DFT results

Formula  Space group  Case  lab value  Method  Remark  Result
TiRu  Pnma, No. 62  -  -  vdW-DF-cx  -  DOS within ~0.2 eV of EF 0.732 states/eV per atom
TiAu2  P4/nmm, No. 129  -  -  DFT-r2SCAN  -  electrical resistivity at 300 K 16.9 μΩ·cm
HgBe3S2Se2  Pmm2  -  -  DFT-PBEsol  -  electron effective mass 0.25 m_0
Y3O4I  P4/mmm  -  -  DFT-r2SCAN  -  ρ_calc 5.267 g/cm^3; mean nearest-neighbour (NN) spacing 2.380 angstrom; a 3.942 angstrom; cell length c 9.285 angstrom; d_avg (Y site to first-shell neighbours) 2.282 angstrom
Ti2RuZn  P4/mmm, No. 123  uniaxial strain ∥ [001]: -1%  -  DFT-PBEsol  -  min. optical phonon freq. at Γ (imag. as negative) 158.4 cm⁻¹
LiAg3ZrSe4  P-43m, No. 215  -  -  DFT-r2SCAN  -  volume per atom 26.4 Å3/atom
SrCa2As2  P-3m1, No. 164  -  -  DFT (LDA)  -  compression modulus 43 GPa
In2AlSb3  Cm, No. 8  -  -  DFT-HSE06  -  DOS within ~0.2 eV of EF 0.353 states/eV per atom
SiC (silicon carbide)  Cmmm, No. 65  under 3 GPa pressure  SiC (3-layer polytype, F-43m) at ambient pressure: highest zone-centre phonon 795 cm⁻¹ (Raman)  GFN1-xTB (tight binding)  without LO-TO splitting  highest optical phonon frequency at Γ 1311 cm⁻¹
HfZr2S2Se4  P3m1, No. 156  biaxially strained by +1.5% in the (0001) plane, cell otherwise fixed  -  r2SCAN+D3(BJ)  -  mean nearest-neighbour (NN) spacing 2.638 angstrom; distance from hafnium to the closest atom in its first coordination shell 2.564 angstrom; longest Hf–X distance (X = first-shell neighbor) 2.691 angstrom
Sc3In2GaN6  P3m1, No. 156  -  -  DFT-r2SCAN  -  min. optical phonon freq. at Γ (imag. as negative) 58.04 cm⁻¹; Tr(κL)/3 at 300 K 32.84 W/m·K; phonon thermal conductivity κph in the plane normal to c at 300 K 41.06 W/m·K; direction-averaged lattice contribution to the thermal conductivity at 300 K with every element isotopically pure 33.06 W/m·K
SrCaNCl  P-3m1, No. 164  -  -  SG4  -  ε(0) 14.7
ZrMoZn4  F-43m  -  -  SevenNet-0 (machine-learned potential)  -  G_Hill 37.95 GPa; E_VRH 103.7 GPa; elastic constant C11 173.4 GPa; elastic constant C12 107.3 GPa; elastic constant C44 41.59 GPa; Poisson's ratio (Voigt–Reuss–Hill average) 0.366
LuScIn4S8  C2/m  -1% biaxial strain in the (010) plane  -  DFT-r2SCAN  -  calculated band gap 0.00 eV
Ga2O3 (gallium(III) oxide)  Pnnm, No. 58  -  Ga2O3 (β, monoclinic, C2/m): smallest direct gap 4.76 eV  DFT-HSE06  -  calculated direct gap Eg,dir 3.422 eV
O1-nickel dioxide  P-3m1, No. 164  +1.5% strain along [1-100], no Poisson relaxation  -  DSH  -  calculated direct gap Eg,dir 2.723 eV
ordered Sn0.6Si0.3Ge0.1  R3m, No. 160  uniaxial strain ∥ [11-20]: +0.5%  -  DFT-PBEsol  -  calculated band gap 0.00 eV
RuIrAu2  I-4m2  -  -  DFT-PBEsol  -  elastic Debye temperature θD 270.2 K
ordered Sr0.5Ca0.5NiC  Fmmm, No. 69  -  -  DFT-r2SCAN  -  ρ_calc 4.434 g/cm^3; mean nearest-neighbour (NN) spacing 2.078 angstrom; a 7.204 angstrom; unit-cell edge length b 7.210 angstrom; cell length c 15.52 angstrom; average distance between Ca and its 4 nearest neighbours 2.617 angstrom
BaSrCaFeO6  F-43m  -  -  optB88-vdW+SOC  -  net magnetization 0.40 μB per atom
TiTe3 (titanium tritelluride)  P4/mmm, No. 123  -  -  DFT (LDA)  -  volume per atom 27.3 Å3/atom
TiVSn2O8  Immm  -  -  DFT-HSE06  -  ρ_calc 5.847 g/cm^3; mean nearest-neighbour (NN) spacing 1.952 angstrom; a 6.150 angstrom; unit-cell edge length b 6.527 angstrom; cell length c 6.569 angstrom; average distance between V and its 6 nearest neighbours 1.944 angstrom
ordered Mg0.5Cd0.25Zn0.25S  Cm, No. 8  -  -  DFT-r2SCAN  -  average distance between S and its 4 nearest neighbours 2.448 angstrom
ScInN2  R-3m  -  -  DFT-PBEsol  -  min. optical phonon freq. at Γ (imag. as negative) 133.2 cm⁻¹; average electronic part of the relative permittivity 9.060; Tr(κL)/3 at 300 K 11.88 W/m·K; phonon thermal conductivity κph in the plane normal to c at 300 K 12.40 W/m·K; κph ∥ c at 300 K 10.85 W/m·K; direction-averaged lattice contribution to the thermal conductivity at 300 K with every element isotopically pure 11.89 W/m·K